Simulation summary

Within r2SCAN meta-GGA, W2Ta2Si7Ge in I4mm is found to have a formation energy of -0.30 eV per atom.

Zr2GaN in R3m, No. 160 was studied in vdW-DF2, where its formation energy equals -1.15 eV per atom.

Within DFT-LDA, ordered Cs0.5RbK0.5S in P-4m2, No. 115 (uniaxial ε_[100] = +3.6%, ε⊥ = 0) is found to have a calculated band gap of 1.65 eV.

Within PET-OMat-S (machine-learned potential), CGe2Si5 in P3m1, No. 156 is found to have a volume of 18.8 Å³ per atom.

Within DFT-LDA, Ca4NSbTe in Cmcm, No. 63 is found to have a formation energy of -1.40 eV per atom.

TiCrC2 in R3m, No. 160 was studied in DFT-LDA, where its density of states within about 0.2 eV of the Fermi level equals 0.083 states/eV per atom.

RuLiZn2 in Fm-3m, No. 225 was studied in WC (remark: doubtful), where its mean Fermi velocity equals 5.098 10⁵ m/s.

MgTlBiCl6 in P312 was studied in HSE06 hybrid DFT, where its calculated band gap equals 4.59 eV.

MgTe in R-3m, No. 166 (-3% axial strain in the [11-20] direction) was studied in rev-vdW-DF2, where its volume equals 32.6 Å³ per atom. In experiments on unstrained MgTe (P63mc), the volume is 32.42 Å³/atom (diffraction).

NbRuCo2 in P4/mmm, No. 123 (applied [001]–[110] shear of +3%) was studied in PET-MAD-S 1.6 (machine-learned potential) (remark: without LO-TO splitting), where its highest zone-center phonon equals 258 cm⁻¹.

Within mBEEF, NiCoSi2 in P21 is found to have a density of states within about 0.2 eV of the Fermi level of 0.386 states/eV per atom.

Within r2SCAN meta-GGA, In3BP3As in Cm, No. 8 is found to have a hole mass (harmonic mean over directions) of 0.128 m_e.

Within r2SCAN meta-GGA, InTaO4 in Pnc2, No. 30 is found to have a lowest optical phonon at the zone centre (negative if imaginary) of 118.0 cm⁻¹, a mean lattice thermal conductivity at 300 K of 10.36 W/(m K) and a mean lattice thermal conductivity at 300 K with a single isotope of each element of 10.37 W/(m K).

Mg2PbSe4 in I-42m, No. 121 was studied in DFT-LDA, where its shear modulus (Hill average) equals 12.35 GPa, its Young's modulus (Hill average) equals 31.89 GPa, its elastic constant C11 equals 29.16 GPa, its elastic constant C12 equals 17.83 GPa and its elastic constant C13 equals 26.51 GPa.

Within vdW-DF3-opt1, Hf2CSn in R3m, No. 160 is found to have a calculated band gap of 0.00 eV.

Within HSE06 hybrid DFT, Ag6TeSe6 in R-3m, No. 166 is found to have a volume of 24.2 Å³ per atom.

PdSiS3 in C2/m, No. 12 (-1.5% axial strain in the [010] direction) was studied in rVV10 (remark: without LO-TO splitting), where its highest zone-center phonon equals 543 cm⁻¹.

ZrWN2 in P-6 was studied in HISS, where its density of states within about 0.4 eV of the Fermi level equals 0.128 states/eV per atom.

Within r2SCAN meta-GGA, h-MgO in P6_3/mmc, No. 194 (under an applied pressure of 2 GPa) is found to have a lattice constant a of 3.462 Å, a lattice constant c of 4.157 Å, a density of 3.102 g/cm³, a mean distance to the nearest neighbour of 1.999 Å, a shortest distance from O to its first shell of neighbours of 1.999 Å and a longest distance from O to its first shell of neighbours of 2.079 Å. In the lab, MgO (periclase, Fm-3m) at ambient pressure shows a density of 3581 kg/m³, or 3.581 g/cm³ (X-ray density).

Within HISS, In3Al4P7 in R3m, No. 160 (+3.6% axial strain in the [1-100] direction) is found to have a calculated band gap of 2.09 eV.

Within rev-vdW-DF2, ordered In0.25Al0.75P0.75Sb0.25 in P3m1, No. 156 (remark: without LO-TO splitting) is found to have a highest zone-center phonon of 438 cm⁻¹.

Au2SnSb in R-3m, No. 166 was studied in DFT-LDA, where its density of states within about 0.2 eV of the Fermi level equals 0.450 states/eV per atom and its mean Fermi velocity equals 10.25 10⁵ m/s.

HfZrMoRh in P4mm was studied in r2SCAN meta-GGA, where its density of states within about 0.2 eV of the Fermi level equals 0.776 states/eV per atom, its mean Fermi velocity equals 3.560 10⁵ m/s, its Drude plasma energy (mean over directions) equals 4.468 eV, its Drude plasma energy (in the basal plane) equals 4.603 eV, its Drude plasma energy (along c) equals 4.184 eV and its resistivity times mean free path, ρλ (mean over directions) equals 11.57 10⁻¹⁶ Ω m².

TaZr2W2Mo in Amm2, No. 38 was studied in PET-OMAD-S (machine-learned potential) (remark: without LO-TO splitting), where its highest zone-center phonon equals 241 cm⁻¹.

Ti3Mo2 in R-3m was studied in HISS, where its lowest optical phonon at the zone centre (negative if imaginary) equals 137.4 cm⁻¹.

MgAuGaSe3 in Cm, No. 8 was studied in HSE06 hybrid DFT, where its calculated smallest direct gap equals 0.763 eV.

LiYPtSi in F-43m, No. 216 was studied in PET-OMat-S+D3(BJ) (machine-learned potential), where its formation energy equals -0.88 eV per atom.

BaSi in Cmcm, No. 63 was studied in HSE06 hybrid DFT (remark: without LO-TO splitting), where its highest zone-center phonon equals 338 cm⁻¹.

Within GGA-PBEsol, half-Heusler MgCuSb (remark: without LO-TO splitting) is found to have a highest zone-center phonon of 219 cm⁻¹.

Nb3CN2 in Amm2, No. 38 was studied in r2SCAN meta-GGA, where its density of states within about 0.4 eV of the Fermi level equals 0.261 states/eV per atom.

Zr2CuB2 in Cmmm, No. 65 was studied in DFT-LDA (remark: doubtful: it includes the strain energy of another functional's geometry), where its formation energy equals -0.64 eV per atom.

beta-cristobalite SiO2 in I-42d, No. 122 was studied in GGA-PBEsol, where its shear modulus (Hill average) equals 28.29 GPa, its Young's modulus (Hill average) equals 59.03 GPa, its elastic constant C11 equals 81.86 GPa, its elastic constant C12 equals -41.90 GPa, its elastic constant C13 equals 12.91 GPa and its elastic constant C33 equals 82.18 GPa. In the lab, SiO2 (amorphous) shows a Young's modulus of 70 GPa (293 K). In the lab, SiO2 (amorphous, silica glass) shows a shear modulus of 31.2 GPa.